Formula	Symmetry	Method	Atomic volume [Å³/atom]	expt.
InAlP2	Pna21	r²SCAN	22.9	-
CaSiN2	I-42d	HSE06	12.0	CaSiN2 (Pbca): volume 12.11 Å³/atom (150 K, diffraction)
Cr2TiVO8	Imm2	r²SCAN+U	9.9	-
TiNbMo	Pmn21	r²SCAN	16.7	-
AlGeTe	R-3m	r²SCAN+rVV10	28.1	-
Ti2RePd	P4/mmm	PBE	15.5	-
RbMn2CuAs2	I4/mmm	r²SCAN	23.6	-
NaLuTe2	Fd-3m	PBE	30.9	-
GdRhSi3	I4mm	r²SCAN	17.0	-
NaLi3Pt2Bi2	I-42d	r²SCAN	18.1	-
alpha-K2Hg3Sn2S8	-	r²SCAN+rVV10	27.1	volume 27.20 Å³/atom (293 K, diffraction)
Be4TeO7	F-43m	r²SCAN	9.1	volume 9.06 Å³/atom (diffraction)
Cs2AgCrCl6	P-3m1	r²SCAN+U+rVV10	27.7	-
L21 Pd2MnGe	-	r²SCAN	14.8	-
TlAg2VO4	I-42m	r²SCAN	15.6	-
TlLa5Se8	I-4	r²SCAN+rVV10	27.1	-